Calculated properties

Calculations on rock-salt PbTe (Fm-3m) with r²SCAN yield a ΔE_f of -0.51 eV/atom. Experimentally, it has a formation enthalpy of -70.2 kJ/mol (NaCl type (B1), 298 K).
With r2SCAN0, we obtain for cesium triborate (P2_12_12_1, orthorhombic) a ΔE_f of -2.64 eV/atom.
With vdW-DF3-opt2, we obtain for antimony sulfobromide (Pnma, orthorhombic) a ΔE_f of -0.49 eV/atom.
Calculations on HgF2 (Fm-3m) with SCAN yield a ΔE_f of -1.55 eV/atom. In the lab, HgF2 (Fm-3m) shows a formation enthalpy of -422.6 kJ/mol, or -1.46 eV/atom (cubic, 298 K).
With BEEF-vdW, we obtain for α-calcium tetraborate a ΔE_f of -2.60 eV/atom. Measurements on it find a formation enthalpy of -3360.3 kJ/mol, or -2.9023 eV/atom (single crystal, 298 K).
Calculations on Bi4O3(BO3)2 (P2_1/c, monoclinic) with r2SCAN, corrected for spin-orbit coupling yield a ΔE_f of -1.64 eV/atom.
Calculations on D019 YAl3 (P63/mmc) with revTPSS yield a ΔE_f of -0.45 eV/atom. As measured, it has a formation enthalpy of -186 kJ/mol (give or take 0.019, at 298 K, by high-temperature Calvet calorimetry).
Calculations on 3C-silicon carbide (F-43m, cubic) with vdW-DF2 yield a ΔE_f of -0.12 eV/atom. Measurements on it find a formation enthalpy of -65 kJ/mol (β, cubic, 298 K).